CdMg2S2Se (Imm2)
functional: PBEsol+U
electron band mass: 0.20 m₀

trigonal Al₂BP₃ (P3m1), at 6 gigapascals
functional: HSE06
calculated smallest direct gap: 2.315 eV

tetragonal Sr₂Ca₂Sb₂S (I4/mmm)
functional: PET-OMat-S (machine-learned potential)
enthalpy of formation: -1.33 eV atom⁻¹

orthorhombic Ca₂CuSi (Amm2)
functional: PBEsol
bulk resistivity at room temperature: 26.7 micro-ohm cm

orthorhombic Rb₂AuCl (Cmcm)
functional: optB86b-vdW
calculated smallest direct gap: 0.550 eV

monoclinic NbP₂ (C2/m)
functional: PBEsol
cell volume per atom: 15.6 Å^3/atom

tetragonal Nb₃Ru (P4/mmm)
functional: PBEsol
cell volume per atom: 16.3 Å^3/atom

tetragonal SrPd₂GeP (I4mm)
functional: PET-OMAD-S (machine-learned potential)
B0: 97 GPa

monoclinic La₃AsPSe (C2/c)
functional: HSEsol+SOC
cell volume per atom: 27.7 Å^3/atom

orthorhombic Cu₂InGaTe₂Se₂ (Fmm2)
functional: r2SCAN
lowest zone-center optical phonon frequency (negative if imaginary): 52.54 1/cm

tetragonal Na₂BaSrBi₂ (P4̄m2)
functional: N12
B0: 20 GPa

tetragonal Mg₂CdZnTe₄ (I4̄2m)
functional: HSE06
calculated smallest direct gap: 2.406 eV
hole effective mass mh* harmonically averaged over directions: 0.324 m₀
G_Hill: 15.80 GPa
Hill-averaged Young's modulus: 41.88 GPa
elastic stiffness coefficient c11: 53.41 GPa
elastic stiffness coefficient c12: 33.59 GPa

orthorhombic Ca₂Ag₂Al (Immm)
functional: r2SCAN
lowest zone-center optical phonon frequency (negative if imaginary): 86.80 1/cm

tetragonal MgAu₃ (I4/mmm)
functional: HSE06
cell volume per atom: 17.4 Å^3/atom
measured: MgAu3 (Cmcm): volume = 16.92 Å³/atom (diffraction)

HfZrVN3 (P3m1), on the lattice of HfZrTiN3
functional: r2SCAN
density of states within about 0.2 eV of the Fermi energy: 0.512 states/eV per atom
Drude plasma energy ħω_p averaged over directions: 5.485 eV
ωp (basal plane): 5.569 eV
ħω_p,c: 5.313 eV
direction-averaged ρλ: 8.765 10⁻¹⁶ Ω m²
ρ0λ within the basal plane: 7.824 10⁻¹⁶ Ω m²

tetragonal Nb₃Mo₂Ru (P4/mmm)
functional: PBEsol
lowest zone-center optical phonon frequency (negative if imaginary): 84.92 1/cm
ab-plane electron-phonon resistivity at room temperature: 13.05 micro-ohm cm
e-ph resistivity at room temperature (I ∥ c): 20.39 micro-ohm cm
λe-ph: 0.573
300 K electron mean free path: 7.280 nm